Calculated properties

With r²SCAN, we obtain for Y2TaNbSn2 in P-4m2 an average DOS within approximately ±0.2 eV of the Fermi level of 0.943 states/eV per atom.
With TASK, we obtain for Ca2FeMoO6 in P4/mmm (constrained to the Sr2FeMoO6 lattice) an average DOS within approximately ±0.2 eV of the Fermi level of 0.262 states/eV per atom, a spin polarization around the Fermi energy of 12.95 % and a largest on-site spin moment of 4.187 Bohr magnetons. When unstrained Ca2FeMoO6 (P21/c) is measured, the ordered moment is 4 μB (for Fe, neutron diffraction).
With GGA-PBEsol, we obtain for ScMnFe2C in P4/mmm (remark: doubtful) an average DOS within approximately ±0.2 eV of the Fermi level of 1.068 states/eV per atom, a VRH shear modulus G of 105.2 GPa, an E_VRH of 267.1 GPa, a stiffness matrix element C11 of 408.9 GPa, a stiffness matrix element C12 of 137.6 GPa and a stiffness matrix element C13 of 73.47 GPa.
With GGA-PBEsol, we obtain for Hf4Ru5Li in P4/mmm (on the lattice of Hf4Ru5Zn) (remark: doubtful: the average over energy may be far from the value at the Fermi level itself, and can even change the other way) an average DOS within approximately ±0.2 eV of the Fermi level of 0.701 states/eV per atom.
With GGA-PBEsol, we obtain for LaZn4 in Cmcm an average DOS within approximately ±0.2 eV of the Fermi level of 0.603 states/eV per atom.
Calculations on Ni3Al (trinickel aluminide) in Cmmm with PBEsol+SOC yield an average DOS within approximately ±0.2 eV of the Fermi level of 0.900 states/eV per atom.
Calculations on ScPtAu2 in P4/mmm (on the lattice of ScPtPd2) with GGA-PBEsol yield an average DOS within approximately ±0.2 eV of the Fermi level of 0.833 states/eV per atom and a Fermi velocity averaged over the Fermi surface of 2.801 10⁵ m/s.
Calculations on ordered SrZnIn0.5Ga2.5 in C2 with LDA yield an average DOS within approximately ±0.2 eV of the Fermi level of 0.348 states/eV per atom.
Calculations on Bi2Te3-type diindium tritelluride (under 0.5 GPa pressure) with HISS+SOC yield an average DOS within approximately ±0.2 eV of the Fermi level of 0.179 states/eV per atom.
Calculations on TiNb2Ru4Al in R-3m ((0001)-plane biaxial strain: -2%) with GGA-PBEsol yield an average DOS within approximately ±0.2 eV of the Fermi level of 0.350 states/eV per atom, a ΔE vs. the undeformed cell of 15.46 meV atom⁻¹ and a half-trace of the in-plane stress tensor (compression negative) of -8.776 GPa.
Calculations on CoAgNi5 in R3m with GGA-PBEsol yield an average DOS within approximately ±0.2 eV of the Fermi level of 1.335 states/eV per atom, a spin polarization around the Fermi energy of -72.88 % and a largest on-site spin moment of 1.742 Bohr magnetons.
With GGA-PBEsol, we obtain for Ni4BGe in P4/mmm an average DOS within approximately ±0.2 eV of the Fermi level of 0.407 states/eV per atom.
Calculations on WC-type niobium mononitride (shear strain of +3% between the [0001] and [11-20] directions) with HSE yield an average DOS within approximately ±0.2 eV of the Fermi level of 0.027 states/eV per atom.
With r2SCAN+D3(BJ), we obtain for ZrSe3 (zirconium triselenide) in Cmcm ((010)-plane biaxial strain: -3%) an average DOS within approximately ±0.2 eV of the Fermi level of 0.059 states/eV per atom, a ΔE vs. the undeformed cell of 19.49 meV atom⁻¹ and a half-trace of the in-plane stress tensor (compression negative) of -4.274 GPa.
Calculations on Pd2Pt6In in Imm2 ((100)-plane biaxial strain: +0.75%) with GGA-PBEsol yield an average DOS within approximately ±0.2 eV of the Fermi level of 1.030 states/eV per atom, a ΔE vs. the undeformed cell of 1.116 meV atom⁻¹ and a half-trace of the in-plane stress tensor (compression negative) of 1.452 GPa.
With GGA-PBEsol, we obtain for HfTiP in P-62m an average DOS within approximately ±0.2 eV of the Fermi level of 0.865 states/eV per atom.
With rev-vdW-DF2, we obtain for MoS2 (molybdenum(IV) sulfide) in P63mc an average DOS within approximately ±0.2 eV of the Fermi level of 0.394 states/eV per atom.
Calculations on Zr3Ir2Cu in P4/mmm (on the lattice of Zr3Co2Cu) with r²SCAN yield an average DOS within approximately ±0.2 eV of the Fermi level of 0.689 states/eV per atom.
With r²SCAN, we obtain for Li2RhGa in F-43m an average DOS within approximately ±0.2 eV of the Fermi level of 0.314 states/eV per atom and a Fermi velocity averaged over the Fermi surface of 8.201 10⁵ m/s.
Calculations on Nb4Ta3Mo2 in P-3m1 with HSE (remark: doubtful) yield an average DOS within approximately ±0.2 eV of the Fermi level of 0.877 states/eV per atom.
Calculations on LaMn2GeSi in I4mm with AM05 yield an average DOS within approximately ±0.2 eV of the Fermi level of 0.634 states/eV per atom, a spin polarization around the Fermi energy of -10.90 % and a largest on-site spin moment of 1.829 Bohr magnetons.
Calculations on Ba4PtNi in C2/m with HSE yield an average DOS within approximately ±0.2 eV of the Fermi level of 0.463 states/eV per atom.
Calculations on Ni4Ru3Al in Pmmm (-1.5% biaxial strain in the (001) plane) with WC yield an average DOS within approximately ±0.2 eV of the Fermi level of 1.156 states/eV per atom.
Calculations on ScPd2Cd in Fm-3m with AM05 yield an average DOS within approximately ±0.2 eV of the Fermi level of 0.574 states/eV per atom and a Fermi velocity averaged over the Fermi surface of 6.276 10⁵ m/s.
With GGA-PBEsol, we obtain for Co3Ge2 in P4/mmm an average DOS within approximately ±0.2 eV of the Fermi level of 1.033 states/eV per atom, a spin polarization around the Fermi energy of -56.32 % and a largest on-site spin moment of 1.656 Bohr magnetons.
With GGA-PBEsol, we obtain for YRh2P2 in P4/nmm (-1% uniaxial strain along [001]) an average DOS within approximately ±0.2 eV of the Fermi level of 0.502 states/eV per atom, a ΔE vs. the undeformed cell of 0.933 meV atom⁻¹ and a stress along the uniaxial loading direction (positive for tension) of -1.734 GPa.
Calculations on Ti2S in P63/mmc (on the lattice of Ti2Se) with r²SCAN yield an average DOS within approximately ±0.2 eV of the Fermi level of 0.808 states/eV per atom, a VRH shear modulus G of 62.95 GPa, an E_VRH of 153.4 GPa, a stiffness matrix element C11 of 152.2 GPa, a stiffness matrix element C12 of 56.15 GPa and a stiffness matrix element C13 of 46.20 GPa.
With optB88-vdW, we obtain for NiAgBr6 in C2/m (constrained to the PdAgBr6 lattice) an average DOS within approximately ±0.2 eV of the Fermi level of 0.765 states/eV per atom.
Calculations on CrCo2PdN in P4/mmm (+2.4% uniaxial strain along [001]) with LDA yield an average DOS within approximately ±0.2 eV of the Fermi level of 1.329 states/eV per atom, a spin polarization around the Fermi energy of -0.89 % and a largest on-site spin moment of 1.736 Bohr magnetons.
With LDA, we obtain for Cd2SnS2Te in P-3m1 an average DOS within approximately ±0.2 eV of the Fermi level of 0.162 states/eV per atom.
Calculations on GeSiCSn in Pmm2 with r²SCAN yield an average DOS within approximately ±0.2 eV of the Fermi level of 0.148 states/eV per atom.
With LDA, we obtain for Fe5Co4Pt in P4/mmm (+1.2% uniaxial strain along [001]) an average DOS within approximately ±0.2 eV of the Fermi level of 0.846 states/eV per atom, a spin polarization around the Fermi energy of -58.70 % and a largest on-site spin moment of 2.799 Bohr magnetons.